Computed values

At the r²SCAN level, a (001) slab of rock salt yttrium arsenide (t_film = 11.7 Å) (remark: doubtful) shows an electron work function of 3.93 eV.
In experiments on Hf0.5Ti0.5O2 (alloy, Pbcn), the static permittivity is 33 (293 K, dielectric measurement at 1 kHz). At the GGA-PBEsol level, ordered Hf₀.₅Ti₀.₅O₂ (Pmc2₁) shows a low-frequency dielectric constant of 14.8.
At the HSEsol level, neutral Va_Sn (site 1 of 2) in PbSn₃O₈ (Cmmm) (cell size N_atoms = 24) shows a calculated energy gap between occupied and unoccupied states of 0.569 eV, a net spin magnetic moment per cell of 4 μ_B and a max. atomic spin moment ms of 0.708 μ_B.
At the r²SCAN level, In_Si (site 2 of 2) in LaSi₂NbO₈ (I-4m2) (1 in every 8 substituted) shows a calculated energy gap between occupied and unoccupied states of 0.000 eV.
According to HSE, a slab cut parallel to the (001) plane of Rb₂CaH₄ (thickness ~15 Å, F replacing the outermost H atoms) has a conduction band minimum below the vacuum level of 0.71 eV.
According to GGA-PBEsol, Ga substituting for Al (next to 4 Ag and 8 Al) in AgAl3 (Cmmm) (1 in 24) has a density of states within about 0.4 eV of the Fermi energy of 0.338 states/eV per atom.
According to GFN1-xTB (tight binding), Ru₃IrO₈ (Pmmm) has a bulk modulus of 171 GPa.
At the DFT-LDA level, a (001) film of AgCl (about 11 Å thick, with Na for the outermost Ag) shows a VBM depth below vacuum of 5.01 eV.
In the lab, TaPO5 (P21/c) shows a volume of 14.08 Å³/atom (diffraction). According to PBE+U, TaPO5 (C2/m) has a volume of 13.1 Å³ per atom.
At the PBE+D3(BJ) level, a (10-10) slab of MgZn₅O₆ (P31m) (t_film = 4.9 Å) (remark: doubtful: it includes the strain energy of another functional's geometry) shows a surface energy of 1.21 J m⁻².
At the GGA-PBEsol level, neutral Hf_Zr in ordered Hf₀.₅Zr₀.₅O₂ (Pc) (cell size N_atoms = 24) shows a mean outward displacement of first-shell atoms from the defect site of -0.015 angstrom and a largest host-atom relaxation distance of 0.021 angstrom.
In the lab, WO3 (phase not stated) shows a band gap of 2.7 eV (indirect, approximate). At the B3LYP level, tungsten(VI) oxide (WO₃) (P2₁/c) shows a calculated bandgap energy of 3.27 eV.
According to revPBE, a (110) slab of Ti₂HfCN₂ (I4/mmm) (t_film = 8.9 Å) (remark: doubtful: it includes the strain energy of another functional's geometry) has a surface energy of 1.15 J m⁻².
According to r²SCAN+D3(BJ), HfTaTe₄ (P2/m) has a volume of 28.5 Å³ per atom.
At the SCAN level, a (110) slab of rock salt strontium sulfide (t_film = 8.5 Å) shows a VBM depth below vacuum of 4.36 eV.
At the GGA-PBEsol level, a (110) slab of TaVWSi₆ (I4mm) (t_film = 6.8 Å) shows an electron work function of 4.28 eV.